DFT results

| crystal | space group | system | experiment | theory | remark | result |
|---|---|---|---|---|---|---|
| HfZr3Sb2As2 | P3m1 | neutral O(i), cell size N_atoms = 32 | - | PBEsol | - | DOS within ~0.4 eV of EF 0.334 states/eV per atom |
| Fe2PtCo6 | C2/m | - | - | PBEsol | - | formation enthalpy 0.0 eV atom⁻¹ |
| In4P3As | Pmm2 | Sb(As), 1 out of 4 | - | HSE06 | - | calculated largest gap near EF 0.951 eV; calculated gap between the highest occupied and lowest unoccupied levels 0.951 eV |
| Ni2Ag2In5Bi | P3m1 | (11-20) surface, 4.5 Å film | - | PBEsol | doubtful | DOS within ~0.2 eV of EF 0.539 states/eV per atom |
| aluminium oxychloride | - | neutral V(Al) in a sheet, cell size N_atoms = 24 | - | PBEsol | doubtful | net spin magnetization integrated over the cell 3 μB |
| Nb2Cu | - | slab cut parallel to the (001) plane, ~9 Å thick, outermost Nb replaced by Zr | - | LDA | - | work function Φ 4.1 eV |
| scandium(III) telluride(10-10) surface | R-3 | 8.1 Å thick film | - | r2SCAN | - | γ_surf 0.5 J m⁻² |
| MgZn3S4 | Pmm2 | In substituting for Mg, 1 in 4 | - | OFR2 | - | net spin magnetization integrated over the cell 0.926 μB; highest spin magnetic moment among all atomic sites 0.264 μB |
| In2GaAl3Sb6 | Pm | - | - | r2SCAN | - | lattice constant a 7.704 angstrom; b lattice parameter 4.447 angstrom; c 10.91 angstrom |
| W2S3Te | Cm | - | - | r2SCAN+D3(BJ) | - | me* 0.50 m₀ |
| CaZn4Ge3 | P4/mmm | Sn(Ge) (8-fold site), 1 out of 12 | - | HSE06 | - | DOS within ~0.4 eV of EF 0.147 states/eV per atom |
| Ni4Al(001) surface | Imma | 11.9 Å thick film | - | PBEsol | - | work function Φ 4.4 eV |
| BaPdSn3 | I4mm | (100) surface, 4.9 Å film | - | BEEF-vdW | - | DOS within ~0.2 eV of EF 0.857 states/eV per atom |
| MoVS4 | Cm | - | - | rVV10 | - | average volume per atom 18 Å^3/atom |
| YScAsTe(11-20) surface | R3m | 4.0 Å thick film | - | optPBE-vdW | - | work function Φ 4.1 eV |
| In3Al5N8 | Cm | Pb substituting for Al (site 4 of 5), 1 in 10 | - | r2SCAN | - | lattice constant a 12.13 angstrom; b lattice parameter 3.285 angstrom; c 11.51 angstrom; average distance from the impurity site to the 4 nearest atoms 2.285 angstrom; change in average atomic volume 3.871 % |
| Ca2Rh3PtSn4 | P-4m2 | neutral V(Ca), cell size N_atoms = 30 | - | BEEF-vdW | - | DOS within ~0.4 eV of EF 0.570 states/eV per atom |
| Sc5GeS4 | - | (110) film, about 12 Å thick ({210} on the underlying cubic axes), with Lu for the outermost Sc | - | HSEsol+SOC | - | work function Φ 2.3 eV |
| Li2PdBr6 | P-31m | neutral Li(i), cell size N_atoms = 27 | - | r2SCAN+D3(BJ) | - | net spin magnetization integrated over the cell 1 μB; highest spin magnetic moment among all atomic sites 0.174 μB |
| Ni5SiSe2 | - | atomically thin sheet | - | LDA | - | work function Φ 4.6 eV |
| Ti3Ir2Si3 | Cmcm | neutral V(Si) (next to 2 Ir and 7 Ti), 48-atom cell, chemical potentials of the pure elements | - | r2SCAN | - | formation energy 3.8 eV |
| rhombohedral lanthanum manganite | - | - | density 6.785 g/cm³ (trigonal R-3c, polycrystal, XRD Rietveld), a = 5.536, c = 13.367 Å (trigonal R-3c, polycrystal, XRD Rietveld) | r2SCAN | - | mass density 6.711 g/cm3; mean NN distance 2.076 angstrom; lattice constant a 5.567 angstrom; c 13.38 angstrom; mean interatomic distance between manganese and its 6 nearest neighbouring atoms 1.987 angstrom |
| Nb5Ir7 | Pmm2 | Ag(Ir) (site 5 of 5), 1 out of 14 | - | GAM | doubtful: it includes the strain energy of another functional's geometry | energy of substitution 2.1 eV |
| HfCuZn | P-62m | - | - | PET-OMAD-S (machine-learned potential) | - | bulk modulus B0 128 GPa |
| CaPd2In7(100) surface | I4/mmm | 4.6 Å thick film | - | rev-vdW-DF2 | doubtful: it includes the strain energy of another functional's geometry | γ_surf 0.8 J m⁻² |
| BiInSb6Te12 | P1 | neutral V(Sb) (site 1 of 6), 40-atom cell, chemical potentials of the pure elements | - | HSE06+D3(BJ) | doubtful: it includes the strain energy of another functional's geometry | formation energy 2.5 eV |
| Ca4IrRh2PtSi4 | Pm | - | - | MACE-MPA-0 (machine-learned potential) | - | bulk modulus B0 79 GPa |
| Mn3Cr7FeSi5 | R3m | - | - | MACE-MPA-0 (machine-learned potential) | - | bulk modulus B0 156 GPa |
| ScNi6P4 | P-6m2 | neutral Ni(P) (9-fold site), cell size N_atoms = 33 | - | PBEsol+DMFT | - | maximum long-time d-shell magnetic moment in the paramagnetic phase 0.805 μB; max. d-shell μ_inst 1.024 μB |
| Sr2Sb2O2S3 | C2/m | neutral Sb(i), cell size N_atoms = 27 | undoped Sr2Sb2O2S3 (P21/c): band gap 2.44 eV (powder, diffuse reflectance) | HSE06 | - | calculated largest gap near EF 0.475 eV; calculated gap between the highest occupied and lowest unoccupied levels 0.475 eV; net spin magnetization integrated over the cell 1 μB; highest spin magnetic moment among all atomic sites 0.147 μB |
| Sn2Se3 | P-3m1 | sheet, 1 layer | - | r2SCAN+D3(BJ) | - | mean NN distance 2.772 angstrom; separation of the outermost nuclei along the surface normal 6.538 angstrom; lattice constant a 3.990 angstrom |
| Ag2In | P-62m | - | - | PBEsol | doubtful: the k-mesh, or the interpolation on it, may be too coarse | DOS within ~0.4 eV of EF 0.286 states/eV per atom |